First-principles data

When As$_{12}$LaOs$_4$ in Im-3 is calculated with r2SCAN+D3(BJ), the mean density of states in a window of roughly ±0.4 eV centred on E$_F$ is 0.295 states/eV per atom.
We ran PBE+rVV10L on the (100) surface of ZrFePdSi2 in I-4m2 (3.9 Å film) (remark: doubtful: it includes the strain energy of another functional's geometry) and found that its surface energy σ is 2.15 J/m^2.
When a (001) slab of titanium nitride (TiN) (6.3-Å-thick slab) is calculated with DFT (PBE), the electron work function is 2.87 eV. In experiments on TiN (Fm-3m), the work function is 3.74 eV.
We ran vdW-DF-C09 on Y substituting for Ba in Ba3N in P63/mcm (1 in 18) and found that its mean density of states in a window of roughly ±0.4 eV centred on E$_F$ is 0.699 states/eV per atom.
When a (11-20) slab of dicalcium nitride (Ca$_2$N) in R-3m (7.2-Å-thick slab) is calculated with DFT (PBE), the surface energy σ is 0.77 J/m^2.
When the (100) BaHfTe$_3$ surface in Pnma (16.1-Å-thick slab) is calculated with DFT (PBEsol), the electron affinity is 4.45 eV.
When InSeTeY in R3m is calculated with DFT (PBEsol), the formation enthalpy is -1.12 eV/atom.
When As substituting for S in a sheet of WS2 (12.5% As) is calculated with HSE06 hybrid DFT, the electron work function is 6.10 eV.
We ran DFT (PBE) on the $\mathrm{Al_{Si}}$ defect in C$_2$MoSi in P6$_3$mc (sublattice concentration 1/8) and found that its cell length a is 3.136 Å, its cell parameter along the c axis is 11.12 Å, its average distance from the dopant site to its 4 nearest neighbors is 2.011 Å and its volume change per atom is 0.889 %.
We ran DFT (PBE) on the $\mathrm{Sn_{Ga}}$ defect in ordered Al$_{0.25}$Ga$_{0.75}$Sb in P-43m (sublattice concentration 1/12) and found that its theoretical energy of the lowest unoccupied state relative to the highest occupied state is 0.000 eV.
When CrFe in Pm-3m is calculated with DFT (PBEsol) (remark: doubtful: it includes the strain energy of another functional's geometry), the mixing energy relative to Cr and Fe in the Im-3m structure is 172.8 meV atom⁻¹.
When the $\mathrm{Sb_{Se}}$ defect (site 1 of 3) in ordered In$_{0.75}$Ga$_{0.25}$Se$_{0.75}$S$_{0.25}$ in P3m1 (sublattice concentration 1/12) is calculated with PET-OMat-S+D3(BJ) (machine-learned potential), the energy of substitution is 1.93 eV.
We ran rev-vdW-DF2 on molybdenum trioxide-II and found that its V/N is 12.8 Å^3/atom. As measured, MoO3 (Pnma) has a volume of 12.69 Å³/atom (diffraction).
When the (010) surface of Ta2O5 in Cmmm (19.5 Å film) is calculated with DFT (PBEsol), the ionization potential is 5.65 eV.
When LaScBi2Al4O12 in P-42m is calculated with DFT (PBEsol) (remark: doubtful: the cell and its end members may not have kept one structure), the formation energy referenced to the P42/mcm phases of LaBiAl$_2$O$_6$ and ScBiAl$_2$O$_6$ is -2.207 meV atom⁻¹.
When alpha-ZrSi in Pnma is calculated with MACE-MPA-0 (machine-learned potential), the formation enthalpy is -0.95 eV/atom. As measured, it has a formation enthalpy of -37 kcal/mol (FeB type, 298 K).